Computed values

Within r2SCAN+rVV10, Sr$_2$AgO$_2$Cl (R-3m) is found to have a formation energy of -2.32 eV/atom.

Zn$_{16}$OS$_{15}$ (I-43m) was studied in r2SCAN, where its formation energy equals -1.00 eV/atom.

Within r2SCAN, Zn$_{16}$S$_{15}$Cl (I-43m) is found to have a formation energy of -0.92 eV/atom.

Within r2SCAN, M'-yttrium orthotantalate (P2/c) is found to have a formation energy of -3.57 eV/atom. In the lab, it shows a formation enthalpy of -2067 kJ/mol (M' monoclinic, powder, 298 K, oxide melt solution calorimetry with literature oxide enthalpies).

HfAu$_2$Zn (Fm-3m) was studied in r2SCAN+rVV10, where its formation energy equals -0.46 eV/atom.

Within r2SCAN+rVV10, HfCu$_2$Zn (Fm-3m) is found to have a formation energy of -0.22 eV/atom.

Within r2SCAN, ScAuAl (P-62c) is found to have a formation energy of -0.83 eV/atom.

Within r2SCAN+rVV10, LaOs$_2$B$_2$ (Fddd) is found to have a formation energy of -0.49 eV/atom.